Simulation summary

Compound & Method & Volume [Å³ per atom] & measured \\
\hline
scheelite-type ZrSiO4 & PET-MAD-S 1.6 (machine-learned potential) & 9.8 & volume = 10.09 Å³/atom (diffraction) \\